Simulation summary

Q: What does MACE-MPA-0 (machine-learned potential) give for cubic SnW3 (space group Pm-3n, no. 223)?
A: The volume is 16.6 Å³/atom.

Q: What does PET-OMat-S (machine-learned potential) give for tetragonal Cu2VZrSi4 (space group P4mm, no. 99)?
A: The volume is 14.2 Å³/atom.

Q: What does r²SCAN give for NiCo4Ge2 (space group R-3m) (-0.75% biaxial strain in the (0001) plane) (remark: doubtful)?
A: The volume is 11.9 Å³/atom.

Task: estimate the SevenNet-0+D3(BJ) (machine-learned potential) result for triclinic C6H8O4 (space group P1, no. 1) (at 4 GPa).
Answer: volume 7.3 Å³/atom

Task: estimate the r²SCAN result for InVF6 (space group Fm-3m).
Answer: volume 16.1 Å³/atom

Task: estimate the PBEsol result for rhombohedral Ga2Co4FeMn (space group R3m, no. 160) (ε_biax = +3.6% in the (11-20) plane).
Answer: volume 11.7 Å³/atom

Q: What does r²SCAN give for rhombohedral Fe8Ti3Mg (space group R3m, no. 160) (remark: doubtful)?
A: The volume is 13.4 Å³/atom.

Task: estimate the HSE06+D3 result for cubic MoF6 (space group Im-3m, no. 229) (at 6 GPa).
Answer: volume 14.6 Å³/atom
When MoF6 (Pnma) at ambient pressure is measured, the volume is 14.16 Å³/atom (diffraction).

Task: estimate the PBEsol result for MgLu3Rh3Cu2 (space group Amm2) (-1.6% biaxial strain in the (001) plane).
Answer: volume 17.3 Å³/atom

Task: estimate the HSE06 result for orthorhombic CoMnV6 (space group Cmmm, no. 65) (ε_biax = -0.75% in the (010) plane).
Answer: volume 11.9 Å³/atom

Task: estimate the rVV10 result for triclinic C4H20B4Cl2N2O6 (space group P-1, no. 2) (at 3 GPa).
Answer: volume 8.1 Å³/atom

Q: What does r²SCAN give for tetragonal PdIrGe (space group P4/nmm, no. 129) (ε_biax = +2% in the (100) plane)?
A: The volume is 16.0 Å³/atom.

Task: estimate the PET-OMAD-S (machine-learned potential) result for triclinic SnPbTe2 (space group P-1, no. 2) (ordered P-1 structure).
Answer: volume 32.2 Å³/atom

Task: estimate the rev-vdW-DF2 result for trigonal Pt3HfSe6Te2 (space group P3m1, no. 156).
Answer: volume 23.1 Å³/atom

Q: What does r²SCAN give for orthorhombic Ti2ZrN (space group Cmmm, no. 65)?
A: The volume is 15.2 Å³/atom.

Task: estimate the HSE06 result for YPtAu4 (space group F-43m).
Answer: volume 19.0 Å³/atom